| Compound | Space group | System | Functional | Remark | Result | experimental value |
|---|---|---|---|---|---|---|
| tetragonal MnCu4Al5 | No. 123 | - | MS-PBEl | - | magnetic moment per atom 0.12 μB/atom | - |
| monoclinic Pb4Zn2N2AsP | No. 6 | - | MACE-MPA-0+D3(BJ) (machine-learned potential) | doubtful: it relaxed to a cell whose proportions differ from the given one's by over 8% | E_form 0.19 eV/atom | - |
| trigonal ZrPtSe2Te2 | No. 164 | - | r²SCAN+D3(BJ) | - | calculated band gap 0.00 eV | - |
| triclinic Sc4Ta2O11 | No. 2 | - | GW (G0W0@r²SCAN) | - | calculated band gap 5.43 eV | - |
| orthorhombic SrCa2MoN4 | No. 31 | at 8 GPa | DFT (PBEsol) | - | harmonic average of the effective mass of holes over crystal directions 1.717 m0 | - |
| monoclinic Te2PtS6 | No. 12 | -0.75% uniaxial strain parallel to [010] | r²SCAN+rVV10 | - | calculated band gap 0.88 eV | - |
| trigonal BaAt2 | No. 164 | - | r²SCAN+D3(BJ) | - | E_form -2.03 eV/atom | - |
| orthorhombic CO2 | No. 64 | at 2 GPa | optB86b-vdW | - | volume 12.3 Å³ per atom | CO2 (Pa-3) at ambient pressure: volume = 14.82 Å³/atom (150 K, diffraction) |
| trigonal In3Al2BP6 | No. 156 | at 4.5 GPa | HSE06 hybrid DFT | - | calculated E_g (direct) 0.632 eV | - |
| orthorhombic ZrWTi2Si4 | No. 47 | - | DFT (PBEsol) | - | volume 15.0 Å³ per atom | - |
| HoCoC | P42/mmc | at 5 GPa | r2SCAN meta-GGA | - | volume 14.5 Å³ per atom | - |
| tetragonal Ti4CoCu3 | No. 107 | (001) biaxial strain, ε = -1.6% | DFT (PBEsol) | - | volume 13.4 Å³ per atom | - |
| tetragonal Sr2Rh4NiP3 | No. 115 | (100) biaxial strain, ε = +2% | HSE06 hybrid DFT | - | magnetic moment per atom 0.10 μB/atom | - |
| tetragonal CoPt5 | No. 123 | - | MACE-MPA-0 (machine-learned potential) | - | shear modulus (VRH average) 72.16 GPa; Hill Young's modulus E_H 197.9 GPa; c11 401.1 GPa; c12 160.5 GPa; c13 216.2 GPa; c33 316.0 GPa | - |
| tetragonal Mg4ZrAg5 | No. 123 | - | DFT (PBEsol) | without LO-TO splitting | maximum zone-center phonon frequency (no LO-TO splitting) 242 cm⁻¹ | - |
| Zr2IrCo3 | R-3m | - | PET-OMat-S (machine-learned potential) | - | K_0 180 GPa | - |
| triclinic ZnCdGe2As4 | No. 1 | - | HSE06 hybrid DFT | doubtful: it includes the strain energy of another functional's geometry | E_form -0.19 eV/atom | - |
| orthorhombic BiSbO4 | No. 65 | - | r2SCAN meta-GGA | - | calculated band gap 1.34 eV | - |
| ZnAlNSe | R3m | - | r²SCAN+SOC | - | volume 15.6 Å³ per atom | - |
| Sr2TeI2 | R-3m | - | r²SCAN+D3(BJ) | - | E_form -2.15 eV/atom | - |
| monoclinic Sr2Al3GaSe8 | No. 6 | - | DFT (PBEsol) | - | harmonic average of the effective mass of holes over crystal directions 0.660 m0 | - |
| orthorhombic MgCu2SiS4 | No. 31 | (100) biaxial strain, ε = -0.75% | DFT-LDA | - | electron band mass 0.25 m0 | - |
| monoclinic Li2CdGeS3Te | No. 8 | - | DFT (PBEsol) | - | E_form -0.74 eV/atom | - |
| tetragonal Ta2Cr | No. 139 | - | r2SCAN meta-GGA | - | unit-cell parameter a 3.123 angstrom; c-axis length 9.728 angstrom; density 14.48 g/cm^3; average nearest-neighbour interatomic distance 2.670 angstrom; distance from tantalum to the closest atom in its first coordination shell 2.670 angstrom; longest Ta–X distance (X = first-shell neighbor) 3.363 angstrom | - |
| orthorhombic BiInO3 | No. 54 | - | DFT-LDA | - | calculated band gap 1.38 eV | - |
| Cu3AsS4 | P-43m | -2.4% biaxial strain in the (001) plane, other dimensions held | r2SCAN meta-GGA | - | density of states within about 0.2 eV of the Fermi energy 0.208 states/eV per atom; elastic strain energy 12.79 meV/atom; average in-plane stress (tensile positive) -4.563 GPa | - |
| Au2ScInS4 | P2221 | - | HSE06 hybrid DFT | - | calculated band gap 2.32 eV | - |
| FeZnTi2O6 | R3 | - | r2SCAN meta-GGA | - | magnetic moment per atom 0.40 μB/atom | - |
| rhombohedral Li7TaO6 | No. 146 | applied [11-20]–[1-100] shear of +1.5% | HSE06 hybrid DFT | - | calculated E_g (direct) 6.366 eV; harmonic average of the effective mass of holes over crystal directions 1.147 m0; elastic strain energy 0.365 meV/atom; stress in shear 0.849 GPa | - |
| MnRh2Ga | Fm-3m | - | DFT (PBEsol) | - | c12 171.6 GPa; c44 128.1 GPa; largest single-site spin moment (m_max) 3.370 μB; ν_H 0.302; polycrystalline P-wave velocity 5.814 km/s; shear sound speed (polycrystalline) 3.098 km/s | - |
| trigonal Ag7Ga2 | No. 164 | -1% uniaxial strain parallel to [0001] | r2SCAN meta-GGA | - | ⟨ε_⊥⟩ 0.290 % | - |
| tetragonal Co4Pt5In | No. 123 | - | DFT (PBEsol) | - | density of states within about 0.2 eV of the Fermi energy 1.086 states/eV per atom; spin polarization near the Fermi level -63.49 %; largest single-site spin moment (m_max) 1.929 μB | - |